- BST 50/50 (space group I4mm): PBEsol calculated band gap 1.8 eV; vs measured: Ba0.5Sr0.5TiO3 (alloy, Pm-3m): optical gap = 3.2 eV (film, spin-coated at 8000 rpm on Si, annealed at 850 C, Tauc plot from reflectance)
- zirconium chloride (space group P2/c), 1.5 GPa: r2SCAN+D3(BJ) mean electron effective mass 2.29 m_e
- ZrWGeSi3 (space group Amm2): PBEsol density of states within about 0.2 eV of the Fermi level 0.347 states/eV per atom
- C14 TiFe2: PBEsol formation energy -0.3 eV/atom; vs measured: formation enthalpy = -87.4 kJ/mol
- ordered W0.5Mo0.5S2 (space group P-6m2): r2SCAN+D3(BJ)-ATM lowest optical phonon at the zone centre (negative if imaginary) 26.52 cm⁻¹
- Tb2BiO2 (space group I4/mmm), biaxially strained by -3% in the (100) plane: PET-OMat-S (machine-learned potential) energy relative to the unstrained cell 14.75 meV/atom, mean in-plane stress, positive in tension -3.979 GPa
- ordered Sn0.25Si0.25Ge0.5 (space group R3m), biaxially strained by +1.6% in the (0001) plane: PBE volume 26 Å³/atom
- TiSiC2 (space group P3m1): PET-MAD-S 1.6 (machine-learned potential) volume 12 Å³/atom
- A15 Zr3Au (space group Pm-3n): vdW-DF-cx volume 20 Å³/atom; vs measured: volume = 20.64 Å³/atom (diffraction)
- MgAg2SnSe4 (space group C2/m): PET-OMAD-S (machine-learned potential) formation energy -0.4 eV/atom
- RuRe4 (space group I4/mmm), 3 GPa: PBE density of states within about 0.2 eV of the Fermi level 0.953 states/eV per atom
- Fe3Co2Pt (space group P4/mmm): revTPSS formation energy -0.1 eV/atom